Q: What does PBEsol give for Cu6SbSn in P-6m2?
A: The N(E) within ~0.2 eV of EF is 0.238 states/eV per atom.

Task: estimate the HSE06+D3 result for SiTe in C2 (uniaxial strain ∥ [100]: -0.5%).
Answer: theoretical band gap 0.89 eV
When unstrained SiTe (amorphous) is measured, the optical gap is 1.24 eV (mobility edge to mobility edge transition, pump-probe reflectivity).

Q: What does r2SCAN give for ZnCd2Se2Te in I-4m2 (remark: without LO-TO splitting)?
A: The top zone-centre optical mode is 190 cm-1.

Q: What does PET-OMat-S (machine-learned potential) give for Lu2CoCuO6 in R-3?
A: The atomic volume is 10.7 A^3/atom.

Task: estimate the HISS result for Ni2Pt5 in I4/mmm (uniaxial strain ∥ [110]: +1%) (remark: doubtful: the cells may be in different spin or electronic states, so their differences needn't come from the stated change).
Answer: net spin moment 0.59 μB/atom

Task: estimate the PBEsol result for TlCrF6 in R-3.
Answer: ρ 4.833 g/cm^3, average nearest-neighbor distance ⟨dNN⟩ 1.895 Å, a 5.388 Å, c lattice constant 15.19 Å and mean bond length between the Cr site and its 6 nearest neighbours 1.775 Å

Task: estimate the PET-OMat-S+D3(BJ) (machine-learned potential) result for C28H20N2O4 in C2/c (at 3 GPa).
Answer: softest optical mode frequency at q = 0 (negative if unstable) 42.14 cm-1

Q: What does GW (G0W0@r2SCAN) give for BaLa2O4 in Cmcm (-0.75% uniaxial strain along [100])?
A: The theoretical band gap is 3.89 eV.

Task: estimate the HSE03 result for Ga2ZnTi in P4/mmm.
Answer: N(E) within ~0.2 eV of EF 0.241 states/eV per atom, average vF 7.809 10⁵ m/s, isotropic shear modulus μ (Hill approximation) 73.15 GPa, Hill-averaged Young's modulus 180.1 GPa, c11 212.9 GPa and c12 56.76 GPa

Q: What does MACE-MPA-0 (machine-learned potential) give for Al8Fe4Zr in I4/mmm (5 GPa)?
A: The c44 is 73.50 GPa, the ν (Hill average) is 0.252, the longitudinal acoustic velocity (polycrystalline average) is 7.399 km/s, the transverse sound velocity vt of the polycrystalline aggregate is 4.260 km/s and the Debye temperature from elastic constants is 589.5 K.

Q: What does BEEF-vdW give for MgTi2TaO6 in R3 (remark: doubtful: the average over energy may be far from the value at the Fermi level itself, and can even change the other way)?
A: The N(E) within ~0.2 eV of EF is 0.479 states/eV per atom.

Task: estimate the GAM result for Al3GaInSb5 in Cm (-0.8% (001) biaxial strain) (remark: doubtful: the gap is so narrow that the bands may be inverted).
Answer: electron effective mass m* 0.03 m0

Task: estimate the MACE-MPA-0 (machine-learned potential) result for RuMo3CN in Imm2 (uniaxial strain ∥ [100]: +1%).
Answer: atomic volume 12.1 A^3/atom

Task: estimate the GAM result for CoRu8 in I4/mmm.
Answer: N(E) within ~0.2 eV of EF 1.357 states/eV per atom, spin polarisation in the vicinity of the Fermi level -7.41 % and maximum spin magnetic moment on a single atom 2.014 μB

Task: estimate the LAK result for cubic TiH2 (uniaxial strain ∥ [110]: +1%).
Answer: theoretical band gap 0.00 eV
Experimentally, unstrained TiH2 (Fm-3m) has a band gap of 0 eV (metallic, no gap).

Task: estimate the HSEsol result for Al2BN2As in P3m1 (at the lattice parameters of Al2BN2P).
Answer: N(E) within ~0.4 eV of EF 0.110 states/eV per atom